First-principles data

G₀W₀@PBE run on lanthanum copper oxyselenide (LaCuOSe) [P4/nmm], at the r²SCAN equilibrium geometry finished: calculated E_gap = 2.73 eV [expt.: band gap = 2.8 eV (powder, diffuse reflectance absorption edge)]
r²SCAN+SOC run on Mn1 O6 Sr2 Ti1 [P4/mmm] finished: MAE/V = -0.016 MJ/m³, magnetic anisotropy energy (MAE) = -0.011 meV per magnetic atom
r2SCAN run on Ca4 Pt1 Rh1 [C2/c] finished: principal component of the electric field gradient at the platinum site = 9.20 ×10²¹ V/m², EFG asymmetry parameter η at the Pt site = 0.60
r²SCAN with HSE06 band edges run on Ba5V3O12F apatite, Mo_V center finished: (0/-1) CTL below the CBM = 0.40 eV
HSE06 run on Ce1 I2 O2 Y1 [P4mm] finished: calculated Eg (monolayer) = 3.60 eV
r²SCAN+rVV10 run on Ba3 Na1 O2 [Cmcm] finished: resistivity–mean free path product along the worst axis = 272 ×10⁻¹⁶ Ω m²
r²SCAN+U run on KEuPO4 [Pnma] finished: Curie temperature TC = 1.4 K, mean-field ordering temperature = 2.1 K, Weiss temperature θW = 2.1 K, energy width of the spin-wave spectrum = 0.26 meV, magnon stiffness constant D = 0.53 meV Å², exchange stiffness constant Aex = 0.02 pJ/m
r2SCAN run on Ge1 Hf2 N1 [P6_3/mmc] finished: lowest plasmon energy = 17.19 eV
r2SCAN run on Au1 Ge12 P3 Si16 [P1] finished: principal component of the electric field gradient at the gold site = -12.4 ×10²¹ V/m², EFG asymmetry parameter η at the Au site = 0.31, absolute value of the nuclear quadrupole coupling constant of gold = 164 MHz, highest Au NQR frequency = 83.3 MHz
r2SCAN run on Ag2 Au2 Ga3 [C2/m], 197Au Mössbauer spectrum finished: Au quadrupole splitting = 0.71 mm/s, principal component of the electric field gradient at the gold site = 6.66 ×10²¹ V/m², EFG asymmetry parameter η at the Au site = 0.04
r2SCAN run on Ta2AuC [R-3m], 197Au Mössbauer spectrum finished: Au quadrupole splitting = -3.85 mm/s, principal component of the electric field gradient at the gold site = -36.3 ×10²¹ V/m², EFG asymmetry parameter η at the Au site = 0.00
r²SCAN with HSE06 band edges run on orthorhombic calcium titanium trioxide [Pnma], Ca_i center, growth conditions giving the lowest defect formation energy (remark: By its imaginary polar vibration the perfect crystal would distort at 0 K, and these numbers are for the undistorted form) finished: energy of formation for net charge +1 with the electron chemical potential at the VBM = 0.47 eV
r2SCAN run on Bi1 F6 K1 Rb1 [P-31c] finished: E above hull = 82 meV atom⁻¹, cohesive energy Ec = 3.62 eV per atom, calculated density = 3.81 g/cm³, energy of formation including the spin-orbit interaction = -2.539 eV per atom
r2SCAN run on Co1 Cr1 I6 [C2/c] finished: Weiss temperature θW = 46 K
r²SCAN with HSE06 band edges run on Cd1 N3 O6 Tl1 [R3], Tl_i center finished: classical barrier height Eb for nonradiative h⁺ capture at q = 0 = 0.44 eV
r²SCAN+SOC run on F3 Fe1 Na2 O4 S1 [P2_1/m] finished: iron orbital moment m_orb for the [−0.53 0 1] spin direction = 0.013 μ_B, iron orbital moment m_orb for the [1 0 0.55] spin direction = 0.013 μ_B
r2SCAN run on B2 Ba2 Mg1 O6 [R-3m] finished: h⁺ polaron eff. mass = 6.1 m_e
r2SCAN run on Li17Ag3Sn6 [P31m] finished: lowest plasmon energy = 11.23 eV, hyperbolic window width = 0.23 eV
r²SCAN with HSE06 band edges run on Ba1 O8 P2 Sn1 [C2/m], Al_Sn center, growth conditions giving the lowest defect formation energy (remark: further charges may be stable) finished: energy of formation for net charge 0 with the electron chemical potential at the VBM = 1.09 eV
r²SCAN with HSE06 band edges run on strontium metagermanate (SrGeO3) [P-1], Al_Ge center, Wyckoff position 2i (0.24, 0.2, 0.86), at the chemical potential limit that most favours the defect finished: energy of formation for net charge 0 with the electron chemical potential at the VBM = 2.04 eV, energy of formation for net charge -1 with the electron chemical potential at the VBM = 3.54 eV
r2SCAN run on Br6 Cu2 Rh1 [C2/m] finished: Curie temperature TC = 43 K, magnon stiffness constant D = 198 meV Å², exchange stiffness constant Aex = 0.37 pJ/m
r²SCAN+SOC run on Fe1 Ir1 Rh6 [Fm-3m] finished: orbital moment per Fe atom (M ∥ c) = 0.058 μ_B, orbital moment per Rh atom (M ∥ c) = 0.011 μ_B, Fe orbital moment for magnetization along the a axis = 0.060 μ_B, Rh orbital moment for magnetization along the a axis = 0.008 μ_B
r2SCAN run on zircon-type LuVO4 [I41/amd], neutral Lu vacancy, Lu-rich finished: unrelaxed formation energy E_f = 17.11 eV
r²SCAN+rVV10 run on MgHgSe2 [Pmn21] finished: root-mean-square displacement of selenium atoms along a at 298 K = 0.139 angstrom, RMS atomic displacement (Se, b axis, 298 K) = 0.137 angstrom, square root of the c-axis mean-square displacement (MSD) of Se at 298 K = 0.140 angstrom